Computed values

formula  space group  system  method  remark  result  experiment
monoclinic NbMo3S4Se4  Pm, monoclinic  -  PBE+D3(BJ)  -  density of electronic states g(E) within roughly 0.4 eV on either side of the Fermi level 0.244 states/eV per atom  -
FeS  R-3m  -  PBE  -  density of electronic states g(E) within roughly 0.4 eV on either side of the Fermi level 0.652 states/eV per atom; highest spin moment of any atom 2.672 μB  FeS (P-62c): ordered moment = 3.21 μB (for Fe)
trigonal Pt7Ge2Si2  P3m1, trigonal  -  vdW-DF2  -  density of electronic states g(E) within roughly 0.4 eV on either side of the Fermi level 0.260 states/eV per atom  -
trigonal ordered W0.75Mo0.25B2  P3m1, trigonal  -  optB86b-vdW  -  density of electronic states g(E) within roughly 0.4 eV on either side of the Fermi level 0.284 states/eV per atom  -
SnSeS  P-3m1  -  PBE+D3(BJ)  -  density of electronic states g(E) within roughly 0.4 eV on either side of the Fermi level 0.392 states/eV per atom  -
SnSiGe8C2  Cm  -1.6% biaxial strain in the (010) plane  PBEsol  -  density of electronic states g(E) within roughly 0.4 eV on either side of the Fermi level 0.103 states/eV per atom; elastic strain energy 6.186 meV/atom; half-trace of the in-plane stress tensor (compression negative) -3.156 GPa  -
orthorhombic titanium iridium oxide TiIr3O8  Cmmm, orthorhombic  under uniaxial strain of +1% in the [001] direction  RPBE  -  density of electronic states g(E) within roughly 0.4 eV on either side of the Fermi level 0.412 states/eV per atom  -
tetragonal indium lithium oxide InLiO  P4/mmm, tetragonal  -  LDA  -  density of electronic states g(E) within roughly 0.4 eV on either side of the Fermi level 0.155 states/eV per atom  -
TaSi5C6  P3m1  +3% biaxial strain in the (0001) plane, other dimensions held  PBE  -  density of electronic states g(E) within roughly 0.4 eV on either side of the Fermi level 0.170 states/eV per atom; half-trace of the in-plane stress tensor (compression negative) 14.25 GPa  -
trigonal ordered PtSe1.5Te0.5  P-3m1, trigonal  -  PBE+D3(BJ)  -  density of electronic states g(E) within roughly 0.4 eV on either side of the Fermi level 0.323 states/eV per atom  -
hexagonal hafnium zirconium nitride Hf5ZrN6  P-6m2, hexagonal  -  rev-vdW-DF2  -  density of electronic states g(E) within roughly 0.4 eV on either side of the Fermi level 0.252 states/eV per atom  -
tetragonal barium zirconium telluride Ba3Zr2Te7  I4/mmm, tetragonal  -  PBE  doubtful  density of electronic states g(E) within roughly 0.4 eV on either side of the Fermi level 0.211 states/eV per atom  -
trigonal zirconium tantalum carbide ZrTa5C6  P-3m1, trigonal  under uniaxial strain of +2% in the [11-20] direction  r2SCAN+SOC  -  density of electronic states g(E) within roughly 0.4 eV on either side of the Fermi level 0.288 states/eV per atom  -
orthorhombic magnesium vanadium oxide MgV2O4  Imma, orthorhombic  -  PBE  -  density of electronic states g(E) within roughly 0.4 eV on either side of the Fermi level 0.424 states/eV per atom; spin polarisation near the Fermi level 92.36 %; highest spin moment of any atom 2.024 μB  MgV2O4 (tetragonally distorted spinel, I-4m2): ordered moment = 0.47 μB (for V, neutron diffraction)
In5GaSb6  C2/m  +2.4% shear strain between [010] and [001]  r²SCAN  doubtful  density of electronic states g(E) within roughly 0.4 eV on either side of the Fermi level 0.512 states/eV per atom  -
tetragonal ordered W0.5Mo0.5O2  P-421m, tetragonal  -  rVV10+U  -  density of electronic states g(E) within roughly 0.4 eV on either side of the Fermi level 0.139 states/eV per atom  -